Computed values

crystal	symmetry	functional	result	measured
RbAg2VS4	Ama2	r²SCAN+rVV10	calculated smallest valence-to-conduction band separation at the same k-point 1.22 eV	-
InAlP2	I-42d	HSE06	calculated smallest valence-to-conduction band separation at the same k-point 2.35 eV; mass density 3.70 g/cm³; formation energy with respect to competing phases 2 meV per atom	Al0.5In0.5P (alloy, F-43m): smallest direct gap = 2.69 eV (film, 5 K)